PBE0@PBE run on wurtzite AlSb in P63mc, (10-10) surface, 11.3 Å film finished: ionization potential = 5.5 eV [measured: AlSb (phase not stated): ionisation energy 5.22 eV (photothreshold)]
PBE run on Al2O3(11-20) in R-3, no. 148, 9.6-Å-thick slab finished: calculated smallest direct gap = 3.760 eV [measured: bulk Al2O3 (α (sapphire), R-3c): band gap 8.8 eV]
SCAN run on Cs2ClI(11-20) in R-3m, no. 166, 10.0-Å-thick slab finished: calculated smallest direct gap = 4.392 eV
HSE06@PBE run on ZnCdS2 in P-4m2 finished: calculated band gap = 2.3 eV
r2SCAN run on RuCoGeSi in P21, no. 4 finished: magnetic moment = 0.3 μB/atom
LDA run on Ge5Si in Cm, no. 8, neutral Ge vacancy (V_Ge) (next to 2 Ge and 2 Si), 30-atom host supercell, Si-rich regime finished: formation energy = 3.2 eV
SevenNet-l3i5 (machine-learned potential) run on NbSSe in R3m, no. 160, 2D slab, number of layers: 1 (remark: doubtful: it includes the strain energy of another functional's geometry) finished: formation energy = -0.9 eV/atom
MEAM (force field) run on Pd, neutral Pd interstitial (Pd_i), 27-site supercell, all Δμ = 0 relative to the elemental phases finished: formation energy = 7.1 eV
WC run on PtGe2 in Pnnm, no. 58, neutral Pt on the Ge site (Pt_Ge), periodic cell with 24 atoms finished: density of states within about 0.4 eV of the Fermi level = 0.410 states/eV per atom
SevenNet-l3i5 (machine-learned potential) run on TaNbO5(100) in Pmn21, no. 31, 3.9-Å-thick slab finished: surface energy = 0.5 J/m2
HSE06@PBE run on cristobalite-type BPO4 in I-4, no. 82, neutral P on the B site (P_B), periodic cell with 30 atoms finished: calculated widest gap near the Fermi level = 5.263 eV, calculated gap between filled and empty levels = 5.263 eV
LDA run on AlB2 in P6/mmm, (11-20) surface, 9.0 Å film finished: work function = 5.0 eV
PBEsol run on Sc2O3(0001) in R-3c, no. 167, 9.4-Å-thick slab finished: ionization potential = 8.1 eV
PBEsol run on Al2AsPO8 in I-4, no. 82 finished: formation energy = -2.3 eV/atom
PBE run on rock-salt YN(110) in Fm-3m, no. 225, 3.5-Å-thick slab finished: electron affinity = 1.9 eV
PBEsol run on Co2NiSi6 in P-3m1, no. 164 finished: density of states within about 0.2 eV of the Fermi level = 0.223 states/eV per atom
r2SCAN run on Cd2SSe(100) in Pmn21, no. 31, 4.2-Å-thick slab finished: ionization potential = 6.1 eV
MACE-MPA-0 (machine-learned potential) run on InS(010) in Pnnm, no. 58, 21.4-Å-thick slab finished: surface energy = 0.6 J/m2
PBEsol run on LiAg3 in Pm-3m, no. 221 finished: density of states within about 0.4 eV of the Fermi level = 0.290 states/eV per atom
Stillinger-Weber (force field) run on Cd4SSeTe2 in R3m, no. 160 finished: elastic constant C44 = 23.65 GPa, Poisson's ratio (Hill average) = 0.278, longitudinal speed of sound in a polycrystal = 3.798 km/s, transverse speed of sound in a polycrystal = 2.106 km/s, elastic Debye temperature = 225.0 K
LDA run on HfSnO4(100) in Cmmm, no. 65, 6.7-Å-thick slab finished: ionization potential = 8.0 eV
r²SCAN+rVV10 run on Hf3SSe5 in P3m1, no. 156, neutral Se vacancy (V_Se) (site 4 of 5), 36-site supercell, all Δμ = 0 relative to the elemental phases (remark: doubtful: it includes the strain energy of another functional's geometry) finished: formation energy = 4.1 eV
PBE run on Cd3F2Br4 in I4/mmm, (100) surface, 16.2 Å film finished: electron affinity = 5.4 eV
PBEsol run on Al2Cu in P-3m1, (10-10) surface, 7.5 Å film finished: density of states within about 0.2 eV of the Fermi level = 0.336 states/eV per atom
LDA run on Janus SnSSe in P3m1, no. 156, 2D slab, number of layers: 1 finished: calculated band gap = 0.9 eV [measured: SnSSe (alloy, P-3m1): band gap 1.59 eV (nanostructure, diffuse reflectance)]
HSE03 run on SrTiO3 in Cm, V substituting for Ti, under +0.75% of biaxial strain in the (11-20) plane, 25% V (remark: doubtful) finished: calculated widest gap near the Fermi level = 2.207 eV [measured: SrTiO3 (perovskite): band gap 3.2 eV (n-type anode, band-gap light photon energy)]
PBEsol run on NbMo in P2/m, no. 10 finished: density of states within about 0.2 eV of the Fermi level = 0.613 states/eV per atom
RPBE+D3 run on In2GaSb3(11-20) in P3m1, no. 156, 9.0-Å-thick slab finished: calculated smallest direct gap = 0.990 eV
PBE0@PBE run on t-LaNbO4(001), 8.6-Å-thick slab finished: calculated band gap = 6.7 eV [measured: bulk LaNbO4 (monoclinic fergusonite, C2/c): band gap 4.35 eV (powder, UV-vis diffuse reflectance)]
PBEsol run on MgHgZnTe3 in P3m1, (11-20) surface, 6.7 Å film finished: calculated band gap = 1.5 eV
PBEsol run on L12 Fe3Ga in Pm-3m, (111) surface, 6.2 Å film finished: density of states within about 0.2 eV of the Fermi level = 1.183 states/eV per atom, spin polarisation near the Fermi level = -42.10 %, largest spin moment on one atom = 2.356 μB
PET-MAD-S 1.6 (machine-learned potential) run on Be4NiSi in F-43m, no. 216, As replacing Si (As_Si), 1 in every 8 substituted finished: substitution energy = 1.4 eV